Calculated properties

Crystal	Symmetry	System	observed	Functional	Result
MAX-phase Ta$_2$GaC	-	-	a = 3.1, c = 13.57 Å (MAX phase), density 13.05 g/cm³ (theoretical density from lattice parameters)	r²SCAN	a 3.107 angstrom; lattice parameter c 13.55 angstrom; D$_{calc}$ 13.01 g/cm3; average nearest-neighbor distance 2.333 angstrom; shortest bond length from Ta to its first coordination sphere 2.177 angstrom; longest Ta bond length in the first coordination shell 2.177 angstrom
bismuth oxyselenide	I4/mmm, tetragonal	biaxially strained by +3% in the (100) plane	-	PET-OMat-S (machine-learned potential)	minimum optical phonon frequency ω$_{min}$ at the Γ point (imaginary modes negative) -50.13 cm-1
Cu3Au-type PdCu$_3$	-	-	volume 12.56 Å³/atom (diffraction)	DFT-LDA	atomic volume 12 Å³/atom
cesium rubidium calcium arsenide CsRbCa$_2$As$_2$	P4mm, tetragonal	-	-	DFT-LDA	electron band mass 0.22 m₀